- β-silicon nitride: HSE06 hybrid DFT calculated smallest direct gap 6.00 eV; vs observed: Si3N4 (cubic spinel, Fd-3m): band gap = 4.8 eV (powder, soft X-ray absorption and emission spectroscopy)
- rhombohedral MgNiO<sub>3</sub> (space group R-3, no. 148): HSE06 hybrid DFT calculated smallest direct gap 3.19 eV
- trigonal YHfONS (space group P3m1, no. 156): HSE06 hybrid DFT calculated smallest direct gap 3.65 eV
- rhombohedral ZnNi(BO<sub>3</sub>)<sub>2</sub> (space group R-3, no. 148): r²SCAN+U calculated smallest direct gap 1.63 eV
- rhombohedral ErIrH<sub>6</sub> (space group R-3m, no. 166): r2SCAN meta-GGA (remark: 4f levels left out) calculated smallest direct gap 3.22 eV
- trigonal ZnGaON (space group P3m1, no. 156): HSEsol calculated smallest direct gap 2.69 eV, ρ 6.06 g cm⁻³, energy above the convex hull of competing phases -7 meV/atom
- cubic Cs<sub>2</sub>KTlF<sub>6</sub> (space group Fm-3m, no. 225): HSE06 hybrid DFT calculated smallest direct gap 6.16 eV
- triclinic Cs<sub>8</sub>Hf<sub>5</sub>O<sub>2</sub>H<sub>2</sub>F<sub>30</sub> (space group P-1, no. 2): HSE06 hybrid DFT calculated smallest direct gap 6.89 eV
- rhombohedral TlScS<sub>2</sub> (space group R-3m, no. 166): HSE06 hybrid DFT calculated smallest direct gap 2.56 eV
- orthorhombic YTiSbO<sub>6</sub> (space group Pna2<sub>1</sub>, no. 33): HSE06 hybrid DFT calculated smallest direct gap 4.51 eV
- PbGeSe2 (space group R3m): HSE06 hybrid DFT calculated smallest direct gap 0.67 eV
- orthorhombic NaMg<sub>5</sub>CdInO<sub>8</sub> (space group Immm, no. 71): r²SCANh calculated smallest direct gap 4.28 eV, ρ 4.95 g cm⁻³, energy above the convex hull of competing phases 90 meV/atom
- rhombohedral MgZnSe<sub>2</sub> (space group R3m, no. 160): HSE06 hybrid DFT calculated smallest direct gap 2.77 eV
- monoclinic Ca<sub>2</sub>PdV<sub>2</sub>O<sub>8</sub> (space group P2<sub>1</sub>/c, no. 14): HSE06 hybrid DFT calculated smallest direct gap 3.62 eV, calculated band gap with SOC 3.48 eV
- orthorhombic barium metasilicate: r2SCAN meta-GGA calculated smallest direct gap 5.48 eV
- Tl5SrTiVS8 (space group P21): HSE06 hybrid DFT calculated smallest direct gap 2.23 eV, calculated band gap with SOC 2.17 eV
- orthorhombic LiAlC (space group Pnma, no. 62): r2SCAN meta-GGA calculated smallest direct gap 1.30 eV
- orthorhombic RbK2AgAl4O8 (space group P2_12_12_1, No. 19): HSE06 hybrid DFT calculated smallest direct gap 4.39 eV
- monoclinic Cs<sub>2</sub>HgGeSe<sub>4</sub> (space group C2/c, no. 15): HSE06 hybrid DFT calculated smallest direct gap 1.80 eV
- tetragonal AgCu<sub>2</sub>TaS<sub>4</sub> (space group P-42m, no. 111): HSE06 hybrid DFT calculated smallest direct gap 3.32 eV
- tetragonal BeGeN<sub>2</sub> (space group I-42d, no. 122): HSE06 hybrid DFT calculated smallest direct gap 4.53 eV, calculated band gap with SOC 4.45 eV, ρ 4.99 g cm⁻³, energy above the convex hull of competing phases 6 meV/atom; vs observed: BeGeN2 (Pmc21): band gap = 4.9 eV (powder, diffuse reflectance)
- tetragonal YAgOTe (space group P4/nmm, no. 129): r2SCAN meta-GGA calculated smallest direct gap 1.83 eV
- orthorhombic beryllium hydride (BeH<sub>2</sub>) (space group Cmce, no. 64): HSE06 hybrid DFT calculated smallest direct gap 4.81 eV
- tetragonal GaBP<sub>2</sub> (space group I-42d, no. 122): r2SCAN meta-GGA calculated smallest direct gap 1.31 eV